Mg8ScPt6 (R-3), neutral C interstitial, 30-atom cell, from the pure elements | MS-B86bl (remark: doubtful: it includes the strain energy of another functional's geometry) | E_form 2.69 eV
Ba2CaMgPt4Ga4 (C2/m) | PBEsol | mean atomic volume 21.9 A^3/atom
monoclinic ordered In0.75Al0.25Sb (C2/m, No. 12) | r2SCAN | density of states N(E) averaged over approximately EF ± 0.2 eV 0.579 states/eV per atom
orthorhombic ScPtGaAl (Cmc2_1, No. 36) | r2SCAN | calculated bandgap energy 0.00 eV
trigonal YGaGe (P3m1, No. 156), neutral yttrium vacancy, 24-atom cell, from the pure elements | PBEsol | E_form 3.14 eV
monoclinic AgVF6 (C2/m, No. 12) | HSE06 (remark: doubtful) | hole effective mass (harmonic mean over directions) 1.610 m_e
triclinic Sn5TeSe5 (P-1, No. 2) | HSE06 | density of states N(E) averaged over approximately EF ± 0.4 eV 0.359 states/eV per atom
monoclinic Ba2Sn3S8 (C2/m, No. 12), substitutional arsenic on the sulfur site (site 2 of 3), 1 in 16 | GAM | net magnetic moment of the simulation cell (spin only) 1 Bohr magnetons | largest local spin magnetic moment μ_spin 0.377 Bohr magnetons
orthorhombic TaPt2Si3 (Pmc2_1, No. 26) | r2SCAN | mean atomic volume 15.2 A^3/atom
trigonal HgZn2Te3(11-20) slab (P3m1, No. 156), 8.8 Å film | r2SCAN | CBM depth below vacuum 3.76 eV
monoclinic Hf2Ge3SiN8 (Cm, No. 8), substitutional indium on the germanium site (3-fold site), 1 in 6 | CAM-B3LYP (remark: doubtful: the moment doesn't fit the electron count, so bands are partly filled on this k-mesh) | calculated max. energy gap near EF 2.860 eV | calculated E_LUMO − E_HOMO 0.000 eV | net magnetic moment of the simulation cell (spin only) 0.778 Bohr magnetons | largest local spin magnetic moment μ_spin 0.115 Bohr magnetons
monoclinic CaMg2Zn9 (C2/m, No. 12) | HSE06 | density of states N(E) averaged over approximately EF ± 0.4 eV 0.245 states/eV per atom
Si7C3 (Cm), Sb substituting for Si (site 4 of 7), 1 in 21 | r2SCAN | density of states N(E) averaged over approximately EF ± 0.4 eV 0.115 states/eV per atom
Y2NiF8 (C2/m) | PET-OMat-S (machine-learned potential) | mean atomic volume 13.4 A^3/atom
TiNiSi-type TiPtGe(0 1 0) slab, 5.8 Å film | LDA (remark: doubtful: it includes the strain energy of another functional's geometry) | surface energy γ 2.29 J/m2
monoclinic Ba3Sr3BiSb2Cl3 (Cm, No. 8) | PET-MAD-S 1.6 (machine-learned potential) | speed of sound (shear waves, polycrystal) 1.558 km s⁻¹ | ΘD (elastic) 153.8 K
tetragonal Y2Co3ZnGe4 (P-4m2, No. 115), neutral cobalt vacancy (5-fold site), 30-atom cell, from the pure elements | PBEsol | E_form 0.56 eV
hexagonal Ce2In (P6_3/mmc, No. 194) | HSE06 | density of states N(E) averaged over approximately EF ± 0.2 eV 0.491 states/eV per atom | spin polarisation in the vicinity of the Fermi level 38.28 % | largest local spin magnetic moment μ_spin 1.318 Bohr magnetons
monoclinic RbEuS2O8 (C2/c, No. 15) | HISS | calculated E_LUMO − E_HOMO 4.475 eV | largest local spin magnetic moment μ_spin 5.963 Bohr magnetons
monoclinic Hf2MoO6 (C2/m, No. 12), substitutional vanadium on the hafnium site, 12.5% V | r2SCAN | a-axis length 15.35 Å | lattice constant b 3.276 Å | c 4.060 Å | average distance from the dopant site to its 7 nearest neighbors 2.119 Å | per-atom volume change ΔV/V0 -1.519 %
orthorhombic CoNiGe2(0 1 0) slab (Pmn2_1, No. 31), 10.6 Å film | PBEsol | calculated bandgap energy 0.00 eV
cubic calcium hexafluorotitanate (Fm-3m, No. 225) | r2SCAN | mean atomic volume 17.6 A^3/atom [experimental value: CaTiF6 (R-3m): volume 16.99 Å³/atom (diffraction)]
orthorhombic Sr2CaIr (Pnma, No. 62) | r²SCAN+SOC | density of states N(E) averaged over approximately EF ± 0.4 eV 0.527 states/eV per atom
monoclinic CaAuInGa (C2/m, No. 12) | PET-OMat-S (machine-learned potential) | compression modulus 56 GPa